We ran MACE-MPA-0 (machine-learned potential) on BaSr2NbSn2O9 (P3m1) (remark: without LO-TO splitting) and found that its highest Γ-point phonon frequency is 625 cm⁻¹.
We ran PET-MAD-S 1.6 (machine-learned potential) on LiCaBN2 (I-4m2) (remark: without LO-TO splitting) and found that its highest Γ-point phonon frequency is 1649 cm⁻¹.
We ran DFT-HSE06 on EuY2O4I (P4/mmm) (remark: without LO-TO splitting) and found that its highest Γ-point phonon frequency is 551 cm⁻¹.
When Na3LiTe2 (P-4m2) is calculated with BEEF-vdW (remark: doubtful: the result may have an error that comes from the set-up or the analysis; without LO-TO splitting), the highest Γ-point phonon frequency is 397 cm⁻¹.
When LiTiTe2 (P-3m1) is calculated with DFT-r2SCAN (remark: without LO-TO splitting), the highest Γ-point phonon frequency is 282 cm⁻¹.
When CdIn2SnO6 (R-3) is calculated with DFT-PBEsol (remark: without LO-TO splitting), the highest Γ-point phonon frequency is 636 cm⁻¹.
When CsLuSe2 (P63/mmc) (on the lattice of CsLuS2) is calculated with DFT-r2SCAN (remark: without LO-TO splitting), the highest Γ-point phonon frequency is 219 cm⁻¹.
We ran DFT-PBEsol on Cu2HgSiS4 (Pc) (+1.5% [001]/[010] shear strain) (remark: without LO-TO splitting) and found that its highest Γ-point phonon frequency is 504 cm⁻¹.
We ran DFT-PBEsol on Sn3Si2 (Imm2) (uniaxial strain ε = +1% along [010]) (remark: without LO-TO splitting) and found that its highest Γ-point phonon frequency is 376 cm⁻¹.
When BClBrI (P2_1/m) is calculated with HSE06+D3 (remark: without LO-TO splitting), the highest Γ-point phonon frequency is 904 cm⁻¹.
We ran DFT-PBEsol on ZrTiVN3 (Imm2) (remark: without LO-TO splitting) and found that its highest Γ-point phonon frequency is 594 cm⁻¹.
When zinc-blende HgSe (F-43m) (-2% biaxial strain in the (110) plane) is calculated with BEEF-vdW (remark: without LO-TO splitting), the highest Γ-point phonon frequency is 112 cm⁻¹. Measurements on unstrained HgSe (F-43m) find a highest zone-centre phonon of 133 cm⁻¹ (90 K, Raman scattering).
We ran r2SCAN+D3(BJ)-ATM on moganite (SiO2) (+1% biaxial strain parallel to (010)) (remark: without LO-TO splitting) and found that its highest Γ-point phonon frequency is 1202 cm⁻¹. Experimentally, unstrained SiO2 (rutile (stishovite), P42/mnm) has a highest zone-centre phonon of 967 cm⁻¹ (Raman scattering).
We ran DFT-PBEsol on Li2ScAlO4 (I-42m) (remark: without LO-TO splitting) and found that its highest Γ-point phonon frequency is 676 cm⁻¹.
When Ba5V4O15 (P-3m1) is calculated with DFT-r2SCAN (remark: without LO-TO splitting), the highest Γ-point phonon frequency is 882 cm⁻¹.
When AgTe2S (Cm) is calculated with PET-MAD-S 1.6 (machine-learned potential) (remark: without LO-TO splitting), the highest Γ-point phonon frequency is 272 cm⁻¹.
When Ba2In2O5 (C2/m) is calculated with DFT-r2SCAN (remark: without LO-TO splitting), the highest Γ-point phonon frequency is 586 cm⁻¹.
We ran BEEF-vdW on Rh3Ga2Al (P4/mmm) (remark: without LO-TO splitting) and found that its highest Γ-point phonon frequency is 335 cm⁻¹.
When Hf2NbV5S12 (P1) is calculated with DFT-HSE06 (remark: without LO-TO splitting), the highest Γ-point phonon frequency is 434 cm⁻¹.
When Al4As3Bi (Amm2) is calculated with PET-OMAD-S (machine-learned potential) (remark: without LO-TO splitting), the highest Γ-point phonon frequency is 353 cm⁻¹.
When Na3Sr3AsSb2 (P-62m) (at p = 4.5 GPa) is calculated with DFT-r2SCAN (remark: without LO-TO splitting), the highest Γ-point phonon frequency is 232 cm⁻¹.
We ran DFT-PBEsol on BaAl2O4 (P6_322) (uniaxial strain ε = -1.5% along [0001]) (remark: without LO-TO splitting) and found that its highest Γ-point phonon frequency is 1001 cm⁻¹.
When AuAl (P2_13) is calculated with DFT-r2SCAN (remark: without LO-TO splitting), the highest Γ-point phonon frequency is 269 cm⁻¹.
When In2SnTeO8 (Cmmm) (at p = 4 GPa) is calculated with DFT-r2SCAN (remark: without LO-TO splitting), the highest Γ-point phonon frequency is 784 cm⁻¹.
When CsSbCl6 (R-3) is calculated with r2SCAN+D3(BJ)-ATM (remark: without LO-TO splitting), the highest Γ-point phonon frequency is 326 cm⁻¹.
When K2SrCd2S4 (C2/m) is calculated with MACE-MPA-0 (machine-learned potential) (remark: without LO-TO splitting), the highest Γ-point phonon frequency is 273 cm⁻¹.
When Cs2LiAlCl6 (Fm-3m) (+1.5% biaxial strain parallel to (111)) is calculated with DFT-PBEsol (remark: without LO-TO splitting), the highest Γ-point phonon frequency is 333 cm⁻¹.
When Lu2C3N6 (R-3c) is calculated with DFT-r2SCAN (remark: without LO-TO splitting), the highest Γ-point phonon frequency is 2275 cm⁻¹. As measured, it has a highest zone-centre phonon of 2080 cm⁻¹ (infrared).
When MnRh2Ga (Fm-3m) (uniaxial strain ε = +1.5% along [001]) is calculated with MACE-MPA-0 (machine-learned potential) (remark: without LO-TO splitting), the highest Γ-point phonon frequency is 207 cm⁻¹.
When NbCr7 (I4/mmm) is calculated with PET-OMat-S (machine-learned potential) (remark: without LO-TO splitting), the highest Γ-point phonon frequency is 318 cm⁻¹.
We ran DFT-r2SCAN on Mg2HgZn2Se5 (R3m) (uniaxial strain ε = +2% along [11-20]) (remark: without LO-TO splitting) and found that its highest Γ-point phonon frequency is 323 cm⁻¹.
We ran DFT-r2SCAN on MnCo2AuN (P4/mmm) (lattice parameters set to MnCo2CuN values) (remark: without LO-TO splitting) and found that its highest Γ-point phonon frequency is 734 cm⁻¹.